Calculated properties

AgCd2InO4 (space group I-42m) by r²SCAN+D4 -> calculated band gap 0.00 eV
ordered TlI0.5Cl0.5 (space group Amm2), +0.5% (001) biaxial strain by DFT-HSE06 -> calculated band gap 2.31 eV
ordered Ga0.4Al0.6N (space group R3m), -3.6% (0001) biaxial strain by M06 -> calculated band gap 5.06 eV; vs expt.: Ga0.4Al0.6N (alloy, P63mc): band gap 5.0 eV (film, 10 K, band-edge photoluminescence peak)
Cu2HgSiSe4 (space group I-42m), -4.5% (001) biaxial strain by DFT-HSE06 -> calculated band gap 1.29 eV
BeZn4Se2Te3 (space group Cm) by DFT-PBEsol -> calculated band gap 1.16 eV
PdPtSn2S8 (space group P-1), under biaxial strain of +3.6% in the (100) plane, other dimensions fixed by HSE06+D3(BJ) -> calculated band gap 0.98 eV
ZnSiPSb (space group Cc), +1.5% (001) biaxial strain by HISS+SOC -> calculated band gap 1.47 eV
CsO3Cl (space group R3m) by DFT-HSE06 -> calculated band gap 7.31 eV
SrGaAlTeSe3 (space group Aem2), on the lattice of SrInAlTeSe3 by DFT-HSE06 -> calculated band gap 2.02 eV
magnesium diazide (space group Fddd) by HISS (remark: doubtful: it relaxed to a cell whose proportions differ from the given one's by over 8%) -> calculated band gap 6.26 eV
MgY2Rh2 (space group Immm), P = 6 GPa by DFT-HSE06 -> calculated band gap 0.00 eV
1T-niobium(IV) telluride, P = 0.5 GPa by LDA (VWN) -> calculated band gap 0.00 eV; vs expt.: NbTe2 (C2/m) at ambient pressure: band gap 0 eV (a metal, no gap)
ZrNbC2 (space group R-3m) by PBEsol+DMFT -> calculated band gap 0.00 eV
Y2O2BrI (space group P4mm), +2.25% shear, axes [110] and [001] by N12-SX -> calculated band gap 4.55 eV
In3NAs2 (space group I-4m2) by DFT-HSE06 -> calculated band gap 0.00 eV
ordered Al0.5In0.5Sc (space group Pmmm) by HSE12s -> calculated band gap 0.00 eV
tin dibromide (space group C2/m), same cell size and shape as SnCl2 by HISS -> calculated band gap 2.10 eV; vs expt.: unstrained SnBr2 (Pnma): band gap 3.4 eV
Ba2ZrPtO6 (space group Fm-3m) by WC -> calculated band gap 1.56 eV
silver gallate (space group I-42d), +1.2% axial strain in the [110] direction by v2-sregTM -> calculated band gap 0.17 eV; vs expt.: unstrained AgGaO2 (α, delafossite, R-3m): band gap 2.38 eV
Sr2AuSb (space group Fm-3m) by DFT (LDA) -> calculated band gap 0.45 eV
Sc4RuAg3 (space group P4/mmm) by MS0 -> calculated band gap 0.00 eV
CoAsTe (space group Pmn21), same cell size and shape as IrAsTe by DFT-r2SCAN -> calculated band gap 0.00 eV
Sr3Ca3CoCu2Al3 (space group Cm), P = 0.5 GPa by DFT-HSE06 -> calculated band gap 0.00 eV
ZrPdP (space group P-62m) by vdW-DF2 -> calculated band gap 0.00 eV
K2MgGeTe4 (space group I-42m) by DFT-HSE06 -> calculated band gap 1.49 eV
shirokshinite (KNaMg2Si4O10F2) by HSEsol -> calculated band gap 7.17 eV
ordered Mg0.5Cd0.5O (space group R3m), +2.4% (0001) biaxial strain by B1WC -> calculated band gap 2.00 eV
zinc-blende boron monophosphide by M06-SX -> calculated band gap 1.89 eV; vs expt.: band gap 2.1 eV
GaAl3As2PSb (space group Pm) by LDA+SOC -> calculated band gap 0.00 eV
NbIr7 (space group Fm-3m), same cell size and shape as ZrIr7 by r²SCAN+SOC -> calculated band gap 0.00 eV
elemental nitrogen (space group C2221), P = 2 GPa by optB88-vdW -> calculated band gap 6.57 eV; vs expt.: N2 (Pa-3): optical gap 8.5 eV (film, 6 K, VUV absorption)
MgPt2In (space group I4/mmm) by LDA (VWN) -> calculated band gap 0.00 eV